1. PtAu5 [P-62m], -3% uniaxial strain along [1-100]: HSE calculated band gap 0.0 eV
2. Be<sub>2</sub>HgZnTeSe<sub>3</sub> [Cm]: GGA-PBEsol volume 22 Å³/atom
3. Ca<sub>2</sub>N<sub>2</sub>Br [C2/c]: GGA-PBEsol density of states within about 0.2 eV of the Fermi level 0.395 states/eV per atom
4. BaSrYVO<sub>6</sub> [I-4]: DD-PBE0 calculated smallest direct gap 3.028 eV
5. Ba2SrRuS6 [I4/m], at 4.5 GPa: HSE net moment 0.0 μB/atom
6. UFe₆Ge₆ [P6/mmm, hexagonal]: GGA-PBEsol energy of formation -0.2 eV/atom
7. FeBr<sub>2</sub> [C2/m]: r²SCAN+rVV10 (remark: not the ground state) volume 25 Å³/atom; vs observed: FeBr2 (P-3m1): volume = 25.63 Å³/atom (293 K, diffraction)
8. Ge<sub>7</sub>Si<sub>2</sub>C<sub>3</sub> [P3m1]: OFR2 (remark: doubtful: it includes the strain energy of another functional's geometry) energy of formation 0.5 eV/atom